First-principles data

[WC] ferroelectric NbLiO3: volume = 10.6 A^3/atom; vs experiment: volume 10.63 Å³/atom (293 K, diffraction)
[DFT-PBE] ZnSnTe2 (R-3m): volume = 28.6 A^3/atom
[DFT-PBEsol] TiHfN (Cmmm), -2.4% uniaxial strain along [010]: unit cell dimension a = 6.994 Å, cell length b = 7.293 Å, c-axis lattice parameter = 3.139 Å, volumetric mass density = 9.973 g cm⁻³, mean NN distance = 2.111 Å, shortest Ti–neighbor distance in the first coordination shell = 2.100 Å
[DFT (LDA)] CsCl-type AlCo, at 20 GPa (remark: without LO-TO splitting): maximum zone-center phonon frequency (no LO-TO splitting) = 398 cm⁻¹
[DFT-PBE] Pb3S2Se (P3m1) (remark: without LO-TO splitting): maximum zone-center phonon frequency (no LO-TO splitting) = 225 cm⁻¹
[DFT-PBE] PdIrSi (Amm2): electronic DOS in a window of about ±0.2 eV centered on the Fermi energy = 0.440 states/eV per atom
[DFT-PBE] w-BN (P63mc): effective mass of electrons = 0.42 m_e
[rev-vdW-DF2] InI (Cmcm), +1.6% uniaxial strain along [010]: effective mass of electrons = 0.23 m_e
[PBEsol+D3] AlGaIn2O6 (P-6m2): θD^el = 531.3 K
[revTPSS] corundum V2O3: largest single-site spin moment (m_max) = 1.057 Bohr magnetons; vs experiment: ordered moment 1.2 μB (for V)
[DFT-PBE] Ni12Cr5Tm2 (R-3m): E_form = -0.13 eV/atom
[DFT-PBE] Mg2AsBr (R3m), at 4 GPa: volume = 26.1 A^3/atom
[rSCAN] NiCoSbI (P3m1): magnetic moment = 0.57 μ_B/atom
[DFT-PBEsol] VNbTa4N6 (P-6), at 5 GPa: volume = 10.7 A^3/atom
[DFT-PBE] TiWC2 (P4/mmm): volume = 10.2 A^3/atom
[DFT-PBEsol] antiperovskite InLa3C: Hill-averaged Poisson ratio = 0.248, speed of sound (longitudinal, polycrystalline) = 4.079 km/s, aggregate shear-wave velocity VS = 2.361 km/s, θD^el = 258.3 K